Q: What does PBE+D3(BJ) give for Zn2SSe (Pmn21)?
A: The formation energy is -0.8 eV per atom.

Q: What does HSE06@PBE give for GaAlO$_3$ (No. 148) (P = 1.5 GPa)?
A: The calculated smallest direct gap is 6.033 eV.
As measured, GaAlO3 (alloy, R-3c) has a band gap of 6.45 eV (film, XPS energy-loss onset).

Q: What does PET-OMat-S (machine-learned potential) give for Pt$_2$Al$_9$ (No. 14) (+0.75% equibiaxial strain in (001))?
A: The energy relative to the unstrained cell is 1.180 meV/atom and the mean in-plane stress, positive in tension is 1.492 GPa.

Task: estimate the GGA-PBEsol result for Sc$_2$V$_2$GeSi (No. 99) (-1% strain applied along the [100] axis).
Answer: net magnetic moment 0.1 μB per atom

Task: estimate the rev-vdW-DF2 result for WMoTe$_4$ (No. 187) (-1% equibiaxial strain in (0001)).
Answer: lattice constant a 3.500 Å, lattice constant c 14.16 Å, density 8.735 g/cm³, mean distance to the nearest neighbour 2.728 Å, shortest distance from W to its first shell of neighbours 2.731 Å and longest distance from W to its first shell of neighbours 2.731 Å

Q: What does GGA-PBEsol give for thallium(I) metaphosphate (TlPO$_3$) (No. 114) (+0.5% strain applied along the [001] axis)?
A: The mean electron effective mass is 0.56 electron masses.

Q: What does PW91 give for B2 CoAl (Pm-3m) (at 6 GPa)?
A: The density of states within about 0.2 eV of the Fermi level is 0.399 states/eV per atom, the mean Fermi velocity is 2.934 10⁵ m/s, the Drude plasma energy (mean over directions) is 4.016 eV and the resistivity times mean free path, ρλ (mean over directions) is 17.17 10⁻¹⁶ Ω m².

Task: estimate the GLLB-SC result for GeSi$_3$O$_8$ (No. 10) (+2% equibiaxial strain in (001)).
Answer: hole mass (harmonic mean over directions) 1.660 m_e

Q: What does GGA-PBEsol give for a sheet of BiSbSe3 (-1.2% biaxial strain in its plane)?
A: The ionization potential is 5.7 eV.

Task: estimate the PET-OMAD-S (machine-learned potential) result for MgCd$_2$Te$_3$ (No. 156).
Answer: volume 34 Å³ per atom

Task: estimate the LDA (VWN) result for gamma-copper monoiodide (remark: doubtful: it includes the strain energy of another functional's geometry).
Answer: energy relative to the P-3m1 structure 4.44 meV/atom

Task: estimate the SevenNet-l3i5 (machine-learned potential) result for K$_2$ReF$_4$Cl$_2$ (No. 123) (P = 6 GPa).
Answer: volume 16 Å³ per atom

Task: estimate the WC result for TaNbRu$_6$ (No. 123).
Answer: density of states within about 0.2 eV of the Fermi level 1.127 states/eV per atom

Q: What does GGA-PBEsol give for TiHfCN (P4/mmm) (+2.25% biaxial strain in the (001) plane, other dimensions held)?
A: The calculated band gap is 0.0 eV.

Q: What does GGA-PBE give for Co$_7$GeSi (No. 156) (P = 9 GPa)?
A: The density of states within about 0.2 eV of the Fermi level is 1.076 states/eV per atom, the spin polarisation near the Fermi level is -58.55 % and the largest spin moment on one atom is 1.500 μB.

Task: estimate the LAK result for HfVTi$_2$O$_8$ (No. 35) (-1% equibiaxial strain in (100)).
Answer: net magnetic moment 0.1 μB per atom